InGaAlSb3 [Cm], initial space group Cm, form 1 | LDA | volume: 29.9 Å³ per atom
NbW6MoPt4 [Pm], ε_biax = +2% in the (010) plane | PBEsol | volume: 15.9 Å³ per atom
Zr3CN2 [P-3m1], under uniaxial strain of +2.25% in the [1-100] direction | MACE-MPA-0 (machine-learned potential) | volume: 12.6 Å³ per atom
NiSbSe4 [P2/m] | PBEsol | volume: 20.8 Å³ per atom
ordered SnS0.6Se1.4 [P3m1] | SevenNet-0+D3(BJ) (machine-learned potential) | volume: 23.8 Å³ per atom
ZnGeN2 [P-6m2] | PBE+D3(BJ) | volume: 12.9 Å³ per atom; vs lab value: ZnGeN2 (Pna21): volume 11.40 Å³/atom (diffraction)
Lu4IrAuAg2 [R-3m] | vdW-DF-cx | volume: 20.5 Å³ per atom
α-CdSO4, ε_biax = +3% in the (100) plane | PBE | volume: 13.5 Å³ per atom; vs lab value: unstrained CdSO4 (Pmn21): volume 12.12 Å³/atom (diffraction)